DFT results

crystal  space group  case  method  result  experiment
Cu2 Ga8 La1  I4/mmm, #139  -  r²SCAN  square root of the Fermi-surface average of v_F² 8.45 10⁵ m/s; plasma frequency along the a axis 5.48 eV; plasma frequency ω_p along b 5.48 eV; ω_p (E ∥ c) 4.05 eV  -
NaAlO2  P63/mmc  -  r²SCAN  density ρ 3.61 g/cm³; decomposition energy (negative if stable) 40 meV/atom; cohesive energy 5.36 eV atom⁻¹  NaAlO2 (β, Pna21): density = 2.74 g/cm³
Cs8 Te1  I4/m, #87  (110) surface plane  r²SCAN  E_surf 0.1 J m-2  -
Mg2 Ni1 Pt1 Sr8  Imm2, #44  -  r²SCAN  ΔH_f -0.2 eV atom⁻¹  -
B2O3  Imm2  -  HSE  average volume per atom 7 Å3/atom  B2O3 (P3121): volume = 9.05 Å³/atom (diffraction)
O4 V1 Y1  I41/amd, #141  element: V  PBEsol, harmonic  one-dimensional root mean square displacement of vanadium atoms at 298 K (PBEsol) 0.068 Å  -
Cd3 O4 Sr1  R-3c, #167  -  HSE  magnetization M 0.0 μ_B/atom  -
Ac1 O6 Ta2  P4/mmm, #123  -  r²SCAN, for the best-conducting or the mean polarisation  energy of the first plasmon for the polarisation of highest conductivity or averaged over polarisations 1.73 eV  -
AgRhO2  P63/mmc  -  r²SCAN  density ρ 7.90 g/cm³; decomposition energy (negative if stable) 0 meV/atom; cohesive energy 4.20 eV atom⁻¹  -
I1 Nb1 Te1  R3m, #160  -  HSE  calculated lowest direct bandgap 1.09 eV  -
VO  C2/m  -  r²SCAN+U  ΔH_f -2.0 eV atom⁻¹  VO (face-centred cubic, Fm-3m): formation enthalpy = -431.8 kJ/mol (298 K)
SnO  P31c  -  r²SCAN+rVV10  magnetization M 0.0 μ_B/atom  -